Calculated properties

Crystal & Space group & Case & Theory & Calculated smallest direct gap [eV] & lab value \\
\hline
Cs4Li3AgTi2Te8 & C2, monoclinic & +2% (001) biaxial strain & B3LYP & 2.655 & - \\
InGaO3 & P6_1, hexagonal & uniaxial strain ε = -1% along [0001] & HSEsol & 3.559 & unstrained InGaO3 (β-Ga2O3 type, C2/m): band gap 3.3 eV (approximate) \\
BaP2O4H4 & Ccce, orthorhombic & - & evGW0@r²SCAN & 8.195 & - \\
wurtzite InP & P63mc & - & GGA-PBEsol & 0.617 & InP (P63mc): band gap 1.42 eV (nanostructure, 300 K, photoluminescence) \\